pyrite FeS2 [Pa-3] / r²SCAN0 / a-axis length: 5.463 angstrom; vs measured: a = 5.42 Å (C2 (pyrite type), diffraction)
Zr2Ga [I4/mcm] / r²SCAN+rVV10 / net magnetization: 0.00 μB per atom
NaBa2Cu3S5 [C2/m] / vdW-DF3-opt2 / a-axis length: 16.418 angstrom / lattice parameter b: 5.511 angstrom / length of lattice vector c: 10.296 angstrom / β: 98.48 deg
NaCl-type YbTe / BEEF-vdW / a-axis length: 6.413 angstrom; vs measured: a = 6.36 Å
CoP3 [Im-3] / BEEF-vdW / compression modulus: 140 GPa; vs measured: bulk modulus 152 GPa (skutterudite)
SrGa2S4 [Fddd] / PBEsol / average volume per atom: 22.9 A^3/atom
SrHfO3 [Pnma] / r2SCAN / theoretical smallest direct band-gap energy Eg,dir: 4.83 eV; vs measured: SrHfO3 (Pnma): band gap 6.1 eV (film, spectroscopic ellipsometry)
SmAlO3 perovskite / BLYP (remark: of the electrons alone, at long wavelengths) / optical refractive index: 2.06 / optical birefringence: 0.0386
Ba3P3O10Cl [Pca21] / LDA / a-axis length: 13.971 angstrom / lattice parameter b: 5.461 angstrom / length of lattice vector c: 13.951 angstrom; vs measured: a = 14.277, b = 5.597, c = 14.159 Å (293 K, diffraction, on the paper's own axes)
orthorhombic LiBH4 / r2SCAN / formation enthalpy: -0.37 eV/atom; vs measured: formation enthalpy -186.6 kJ/mol (298 K)
monoclinic Ga2O3 / PBEsol (remark: of the electrons alone, at long wavelengths) / optical refractive index: 2.04 / optical birefringence: 0.0277; vs measured: refractive index 1.88 (single crystal, at 980 nm, higher of two values)
A15 V3Si [Pm-3n] / r2SCAN / net magnetization: 0.19 μB per atom
ThOSe [P4/nmm] / HSEsol / average volume per atom: 18.5 A^3/atom; vs measured: volume 19.10 Å³/atom (diffraction)
CsSCN [Pnma] / revPBE (remark: it relaxed far from the starting structure) / average volume per atom: 36.9 A^3/atom; vs measured: volume 26.31 Å³/atom (diffraction)
WB4 [P63/mmc] / B3LYP / formation enthalpy: -0.18 eV/atom
FeB-type TiB / SCAN / net magnetization: 0.00 μB per atom
berndtite (SnS2) [P-3m1] / PBE (remark: of the electrons alone, at long wavelengths) / optical refractive index: 2.42 / optical birefringence: 0.867; vs measured: refractive index 2.16 (along c), size of the birefringence 0.69 (CdI2 type, single crystal, at 690 nm)
α-Sb2Te3, structure relaxed with r2SCAN+rVV10 / RPA / formation enthalpy: -0.11 eV/atom; vs measured: formation enthalpy -56.5 kJ/mol, or -0.117 eV/atom (rhombohedral, 298 K)
skutterudite CoAs3 [Im-3], on the r2SCAN structure / CAM-B3LYP / theoretical VBM–CBM gap: 2.67 eV; vs measured: band gap 0.18 eV (skutterudite, polycrystal, hot-pressed, thermal gap from resistivity)
CoFe2O4 [Imma] / RPBE / average volume per atom: 10.8 A^3/atom
Cs2HgSe2 [Pbam] / PBE / formation enthalpy: -0.90 eV/atom
rock-salt CeN / MACE-MPA-0 (a learned potential that was trained on PBE), at its own relaxed structure and not DFT's / average volume per atom: 16.1 A^3/atom; vs measured: volume 15.73 Å³/atom (diffraction)
GdRh2Si2 [I4/mmm] / RPBE / formation enthalpy: -1.09 eV/atom
C40 VSi2 [P6422] / vdW-DF-cx / V spin magnetic moment ms: 0.00 μ_B
Sr2SnS3F2 [Pnma] / rVV10 / formation enthalpy: -2.31 eV/atom
β-CdP2 [P43212], geometry: r2SCAN / r²SCAN with spin-orbit coupling, by independent particles and with the shift to HSE06's gap, at long wavelengths / optical refractive index: 2.91 / optical birefringence: 0.0589; vs measured: refractive index 3.281 (single crystal, at 632.8 nm, along c, 293 K)
CsPbI2Br [Pnma] / PBE / formation enthalpy: -1.14 eV/atom
demicheleite-(Cl) (BiSCl) / RPBE (remark: it relaxed far from the starting structure) / a-axis length: 8.429 angstrom / lattice parameter b: 4.104 angstrom / length of lattice vector c: 13.230 angstrom; vs measured: a = 7.75, b = 3.994, c = 9.976 Å (powder X-ray diffraction, on the paper's own axes)
MgIn2S4 [Imma] / rev-vdW-DF2 / orientation-averaged shear modulus G: 25.6 GPa / isotropic Young's modulus: 68.2 GPa / polycrystalline Poisson's ratio ν: 0.334
YB6 [Pm-3m] / LDA / formation enthalpy: -0.41 eV/atom
Sn4As3 [R-3m] / HSE06+D3 / formation enthalpy: -0.11 eV/atom
dysprosium gallium garnet (Dy3Ga5O12) / HSE06 (remark: 4f levels left out) / theoretical smallest direct band-gap energy Eg,dir: 5.29 eV